Computed values

Task: estimate the GGA-PBE result for AgGaO2 (space group P3m1).
Answer: formation enthalpy -0.9 eV per atom

Q: What does GGA-PBE give for LuAu2In (space group Fm-3m)?
A: The formation enthalpy is -0.7 eV per atom.

Q: What does r2SCAN meta-GGA give for Hf6CoNi3Si6 (space group Cm)?
A: The formation enthalpy is -0.9 eV per atom.

Q: What does GGA-PBE give for MoReS2Te2 (space group Imm2) (remark: doubtful: it includes the strain energy of another functional's geometry)?
A: The formation enthalpy is -0.5 eV per atom.

Task: estimate the PET-MAD-S 1.6 (machine-learned potential) result for a sheet of SbAs3P3I3.
Answer: formation enthalpy 0.0 eV per atom

When NiSi (Pnma) is measured, the formation enthalpy is -83.9 kJ/mol (298 K).
Task: estimate the PBE+D2 result for MnP-type NiSi (remark: doubtful: it includes the strain energy of another functional's geometry).
Answer: formation enthalpy -0.5 eV per atom

Task: estimate the GGA-PBEsol result for Ga3AlAs3N (space group Pm).
Answer: formation enthalpy -0.3 eV per atom

Q: What does GGA-PBE give for W3GeSi5 (space group Imm2)?
A: The formation enthalpy is -0.3 eV per atom.

Q: What does DFT-LDA give for SnGeBi4Te8 (space group C2/m) (remark: doubtful: it includes the strain energy of another functional's geometry)?
A: The formation enthalpy is -0.2 eV per atom.

Task: estimate the SevenNet-0 (machine-learned potential) result for BeAl2Ni3 (space group P-3m1).
Answer: formation enthalpy -0.6 eV per atom

Q: What does GGA-PBE give for WRu3O8 (space group P2/m)?
A: The formation enthalpy is -1.3 eV per atom.

Q: What does SevenNet-0+D3(BJ) (machine-learned potential) give for In3GaTeSe3 (space group Cm)?
A: The formation enthalpy is -0.5 eV per atom.

Task: estimate the MACE-MPA-0 (machine-learned potential) result for an isolated sheet of vulcanite (CuTe) (1 layer) (remark: doubtful: it includes the strain energy of another functional's geometry).
Answer: formation enthalpy -0.1 eV per atom

Task: estimate the optB88-vdW result for GeSb2Se4 (space group R3m) (remark: doubtful: it includes the strain energy of another functional's geometry).
Answer: formation enthalpy -0.3 eV per atom

Experimentally, GaS (P63/mmc) has a formation enthalpy of -210 kJ/mol, or -1.09 eV/atom (298 K, thermochemical tables).
Q: What does DFT-LDA give for GaS (space group R-3m) (remark: doubtful: it includes the strain energy of another functional's geometry)?
A: The formation enthalpy is -0.7 eV per atom.

Q: What does r2SCAN+rVV10 give for TaNbAs4 (space group Cm) (remark: doubtful: it includes the strain energy of another functional's geometry)?
A: The formation enthalpy is -0.6 eV per atom.